Calculated properties

Formula  Symmetry  System  Theory  Remark  Result  experiment
CoTi  P-6m2  -  PBEsol  -  mean atomic volume 13 Å³/atom  -
LiH2OCl  Cmcm  +1.5% biaxial strain in the (100) plane  PBE  -  lowest zone-center optical phonon frequency (negative if imaginary) 85.36 cm-1  -
AlInMn  Fmmm  -0.8% biaxial strain in the (010) plane  PBEsol  -  density of states within about 0.2 eV of the Fermi energy 0.591 states/eV per atom; spin polarization near the Fermi level -18.53 %; maximum atom-resolved spin moment 1.616 μB; energy difference ΔE with respect to the unstrained lattice 1.112 meV per atom; average in-plane stress (tensile positive) -1.219 GPa  -
Ga3Sr  Pm-3m  -  PBEsol  -  bulk elastic modulus 45 GPa  -
alpha-Li3N  -  -1.5% biaxial strain in the (10-10) plane  PBEsol  without LO-TO splitting  highest phonon wavenumber at q = 0 (without LO–TO splitting) 740 cm-1  -
In4TeSeS2  P3m1  -  HSE06@PBE  -  calculated band gap Eg 0.8 eV  -
rock salt ZrN  -  -  r2SCAN+rVV10  -  bulk elastic modulus 269 GPa  bulk modulus = 216 GPa (single crystal, from measured single-crystal elastic constants)
Co6MoW  P-6m2  -  PET-OMat-S (machine-learned potential)  -  lowest zone-center optical phonon frequency (negative if imaginary) 119.6 cm-1  -